formula, space group, case, method, result, experimental value
tetragonal titanium nickel silicide (TiNi₂Si₃), I4/mmm, "Cu incorporated on the Ni sublattice (5-fold site), 1 of 16 replaced", r2SCAN, cell parameter a 3.718 angstrom; c 23.15 angstrom; mean distance between the dopant and its 5 nearest neighbours 2.237 angstrom; ΔV_atom/V_atom 0.367 %, -
rhombohedral sodium rhodium selenide (NaRhSe₂), R3m, "Cl incorporated on the Se sublattice (site 1 of 2), with 25% chlorine", r2SCAN, cell parameter a 3.746 angstrom; c 20.48 angstrom; mean distance between the dopant and its 3 nearest neighbours 2.710 angstrom; ΔV_atom/V_atom 0.632 %, -
CuTa2Sb3, P-4m2, -, r2SCAN, cell parameter a 3.762 angstrom; c 8.360 angstrom; crystallographic density Dx 11.10 g cm⁻³; average distance from each atom to its closest neighbor 2.793 angstrom; mean nearest-neighbour (NN) distance of tantalum for a coordination number of 9 2.876 angstrom, -
rock-salt ScN, Fm-3m, "Sb substituting for Sc, 1 in 16", r2SCAN, cell parameter a 4.509 angstrom; mean distance between the dopant and its 6 nearest neighbours 2.198 angstrom; ΔV_atom/V_atom -0.030 %, -
tetragonal zirconium platinum gallium antimonide (Zr₂Pt₂GaSb), I-42d, -, r2SCAN, cell parameter a 6.293 angstrom; c 12.56 angstrom; crystallographic density Dx 10.20 g cm⁻³; average distance from each atom to its closest neighbor 2.684 angstrom; shortest nearest-neighbor distance 2.664 angstrom, -
monoclinic iridium tin selenide (IrSnSe₄), C2/m, "S incorporated on the Se sublattice (next to 1 Ir and 2 Sn), 1 of 24 replaced", r2SCAN+D3(BJ), cell parameter a 11.50 angstrom; cell parameter along the b axis 3.707 angstrom; c 6.635 angstrom; mean distance between the dopant and its 3 nearest neighbours 2.514 angstrom; ΔV_atom/V_atom -0.496 %, -
rhombohedral palladium nickel silicide (PdNi₂Si₄), R-3m, "Ga incorporated on the Si sublattice (9-fold site), 1 of 16 replaced", r2SCAN, cell parameter a 3.670 angstrom; c 24.55 angstrom; mean distance between the dopant and its 9 nearest neighbours 2.706 angstrom; ΔV_atom/V_atom 0.489 %, -
cubic Zr-Au-Ag compound Zr₆AuAg, Pm-3, "Zn incorporated on the Ag sublattice, 1 of 4 replaced", r2SCAN, cell parameter a 5.520 angstrom; mean distance between the dopant and its 12 nearest neighbours 3.077 angstrom; ΔV_atom/V_atom -0.402 %, -
trigonal hafnium titanium bismuth phosphide (Hf₃TiBi₂P₂), P3m1, -, r2SCAN, cell parameter a 3.798 angstrom; c 13.23 angstrom, -
hexagonal rubidium potassium sodium antimonide (Rb₄KNaSb₂), P-6m2, "Sn incorporated on the Sb sublattice (next to 3 K and 8 Rb), 1 of 8 replaced", r2SCAN, cell parameter a 5.984 angstrom; c 11.61 angstrom; mean distance between the dopant and its 11 nearest neighbours 3.867 angstrom; ΔV_atom/V_atom 1.463 %, -
hexagonal niobium manganese germanide (Nb₂Mn₃Ge), P6₃/mmc, "Ta incorporated on the Nb sublattice, 1 of 12 replaced", r2SCAN, cell parameter a 4.922 angstrom; c 8.017 angstrom; mean distance between the dopant and its 16 nearest neighbours 2.904 angstrom; ΔV_atom/V_atom -0.168 %, -
YRuSn3, I4mm, "Sc substituting for Y, 1 in 5", r2SCAN, cell parameter a 4.686 angstrom; c 11.06 angstrom; mean distance between the dopant and its 17 nearest neighbours 3.624 angstrom; ΔV_atom/V_atom -0.190 %, -
monoclinic FrAsH, C2/m, -, r2SCAN, cell parameter a 12.35 angstrom; cell parameter along the b axis 5.808 angstrom; c 5.223 angstrom; crystallographic density Dx 5.307 g cm⁻³; average distance from each atom to its closest neighbor 2.088 angstrom; lattice angle β of the conventional cell 92.48 degrees, -
enargite-type copper selenophosphate, -, "Zr incorporated on the Cu sublattice (site 1 of 2), 1 of 12 replaced", r2SCAN, cell parameter a 7.764 angstrom; cell parameter along the b axis 6.603 angstrom; c 6.604 angstrom; mean distance between the dopant and its 4 nearest neighbours 2.573 angstrom; ΔV_atom/V_atom 3.712 %, -
triclinic Hf₃Ta₂S₂Se₈, P1, "Br incorporated on the Se sublattice (site 1 of 8), 1 of 16 replaced", r2SCAN+D3(BJ), cell parameter a 3.618 angstrom; cell parameter along the b axis 8.900 angstrom; c 11.39 angstrom; mean distance between the dopant and its 3 nearest neighbours 2.823 angstrom; ΔV_atom/V_atom 1.213 %, -
rhombohedral platinum nickel fluoride (PtNiF₂), R-3m, -, r2SCAN, cell parameter a 2.765 angstrom; c 27.30 angstrom, -
Zn6S5Se, C222, -, r2SCAN, cell parameter a 5.437 angstrom; cell parameter along the b axis 16.29 angstrom; c 5.436 angstrom, -
orthorhombic Fe-Co-Ni-Pt compound Fe₁₆Co₄Ni₁₁Pt, Fmmm, -, r2SCAN, cell parameter a 10.35 angstrom; cell parameter along the b axis 10.40 angstrom; c 13.60 angstrom, -
trigonal Hf₆CN, P-31c, -, r2SCAN, cell parameter a 5.606 angstrom; c 10.43 angstrom, -
tetragonal Ti-V-Co compound Ti₃VCo₄, P4/mmm, -, PBEsol, cell parameter a 2.927 angstrom; c 11.64 angstrom, -
chalcopyrite copper aluminum selenide, -, "In incorporated on the Cu sublattice, with 10% indium", r2SCAN, cell parameter a 5.681 angstrom; c 11.09 angstrom; mean distance between the dopant and its 4 nearest neighbours 2.929 angstrom; ΔV_atom/V_atom 3.509 %, -
tetragonal Ta-W-Pt compound Ta₅W₄Pt, P4/mmm, -, r2SCAN, cell parameter a 3.251 angstrom; c 15.91 angstrom; crystallographic density Dx 18.13 g cm⁻³; average distance from each atom to its closest neighbor 2.781 angstrom; shortest nearest-neighbor distance 2.746 angstrom, -
HfSeTe, C2/m, -, r2SCAN+D3(BJ), cell parameter a 14.51 angstrom; cell parameter along the b axis 3.871 angstrom; c 6.682 angstrom, -
tetragonal indium gallium nitride (In₆GaN₇), I-4m2, -, r2SCAN, cell parameter a 3.477 angstrom; c 34.62 angstrom, -
orthorhombic K₂Te₃ (dipotassium tritelluride), Pnma, "Rb incorporated on the K sublattice, 1 of 24 replaced", HSE06, cell parameter a 16.15 angstrom; cell parameter along the b axis 10.28 angstrom; c 4.733 angstrom; mean distance between the dopant and its 8 nearest neighbours 3.778 angstrom; ΔV_atom/V_atom 0.378 %, -
rhombohedral strontium tin fluoride (SrSnF₆), R-3, -, r2SCAN, cell parameter a 6.150 angstrom; c 15.17 angstrom, -
hexagonal zirconium cobalt antimonide (Zr₅CoSb₃), P6₃/mcm, "Ti incorporated on the Zr sublattice (17-fold site), 1 of 20 replaced", r2SCAN, cell parameter a 8.601 angstrom; c 5.763 angstrom; mean distance between the dopant and its 2 nearest neighbours 2.434 angstrom; ΔV_atom/V_atom -0.721 %, -
orthorhombic Mn-Pd-Au compound Mn₂PdAu₃, Cmmm, -, r2SCAN, cell parameter a 4.041 angstrom; cell parameter along the b axis 12.33 angstrom; c 3.928 angstrom, -
tetragonal FeVO₄ (iron orthovanadate), I-4m2, "Zr incorporated on the vanadium sublattice, 1 of 4 replaced", PBEsol, cell parameter a 5.872 angstrom; c 8.118 angstrom; mean distance between the dopant and its 4 nearest neighbours 1.943 angstrom; ΔV_atom/V_atom 3.167 %, -
HgVO3, P-1, -, rev-vdW-DF2, cell parameter a 3.587 angstrom; cell parameter along the b axis 4.824 angstrom; c 8.688 angstrom; crystallographic density Dx 6.774 g cm⁻³; average distance from each atom to its closest neighbor 1.804 angstrom, "a = 3.592, b = 4.752, c = 8.588 Å (single crystal, single-crystal X-ray diffraction, on the paper's own axes)"
hexagonal Mg-Fe compound MgFe₂, P6₃/mmc, -, r2SCAN, cell parameter a 4.994 angstrom; c 8.049 angstrom; crystallographic density Dx 5.196 g cm⁻³; average distance from each atom to its closest neighbor 2.610 angstrom; shortest nearest-neighbor distance 2.468 angstrom, -
monoclinic TaPt₂SSe₅, Cm, -, r2SCAN+D3(BJ), cell parameter a 18.37 angstrom; cell parameter along the b axis 3.600 angstrom; c 5.950 angstrom; crystallographic density Dx 8.427 g cm⁻³; average distance from each atom to its closest neighbor 2.465 angstrom; lattice angle β of the conventional cell 91.72 degrees, -